Simulation summary

formula & symmetry & method & result & measured \\
\hline
Fe$_2$PdSe$_4$ & C2/m, monoclinic & DFT (r2SCAN) & largest sphere-integrated spin magnetisation 3.29 Bohr magnetons & - \\
Rb$_3$Np$_2$ZrS$_6$ & C2/m, monoclinic & r²SCAN+rVV10 & plasma frequency 1.19 eV; √⟨v_F²⟩ 2.08 ×10⁵ m/s; product of resistivity and mean free path 81.1 ×10⁻¹⁶ Ω m²; smallest principal plasma frequency 0.19 eV; highest plasma frequency ω$_p$ in any direction 1.70 eV; resistivity–mean free path product along the best axis 43.3 ×10⁻¹⁶ Ω m² & - \\
Tl$_3$Ce$_3$PaS$_8$ & R$\bar{3}$m, rhombohedral & r²SCAN+rVV10 & Bader partial charge averaged over Tl sites 0.62 e; Bader partial charge averaged over Ce sites 1.87 e; Bader partial charge averaged over Pa sites 2.23 e; Bader partial charge averaged over S sites -1.21 e & - \\
beta-lithium orthotantalate & - & r²SCAN + SOC & SOC-corrected r2SCAN band gap 5.10 eV & smallest direct gap 4.85 eV (diffuse reflectance) \\